| formula | space group | method | cell volume per atom [Å³/atom] | experiment |
|---|---|---|---|---|
| ScMgGa3 | Cmcm, no. 63 | DFT-r2SCAN | 18.0 | - |
| YTiFe11C | Imm2, no. 44 | DFT-r2SCAN | 12.8 | - |
| NbV2Mo2 | R-3m, no. 166 | DFT-r2SCAN | 15.1 | - |
| Pd2AgAu3 | Fddd, no. 70 | DFT-r2SCAN | 16.5 | - |
| Pd7Bi | Fm-3m, no. 225 | DFT-r2SCAN | 16.0 | - |
| BaCuSb | P-6m2, no. 187 | r2SCAN+rVV10 | 28.7 | - |
| Li4Tb3TmSe8 | R-3m, no. 166 | DFT-r2SCAN | 23.1 | - |
| BeB12C2 | R-3m, no. 166 | DFT-r2SCAN | 7.4 | - |
| BaSr10Ca2 | Fmmm, no. 69 | DFT-r2SCAN | 58.1 | - |
| Na3YBi2S6 | C2/m, no. 12 | DFT-r2SCAN | 23.5 | - |
| Y2Hf3Si4 | P21/c, no. 14 | DFT-r2SCAN | 19.6 | - |
| SrTiGe2O7 | C2 | DFT-r2SCAN | 12.8 | - |
| FeSnF6 | C2/m | r2SCAN+U | 15.7 | FeSnF6 (R-3): volume = 14.09 Å³/atom (diffraction) |
| NaTlCoCl4 | P21/m, no. 11 | r2SCAN+U+rVV10 | 25.9 | - |
| ScMg5 | P4/mmm, no. 123 | DFT-r2SCAN | 22.8 | - |
| TaVNi | Imma, no. 74 | DFT-r2SCAN | 13.8 | - |